DFT results

Rb3BrI2 (P-3m1)
functional: BLYP
formation energy per atom: -1.90 eV per atom

4H-germanium, uniaxially strained by -1.6% along [11-20]
functional: LDA
V/N: 22.4 Å3/atom
experiment: unstrained Ge (Fd-3m): volume = 22.63 Å³/atom (298 K, diffraction)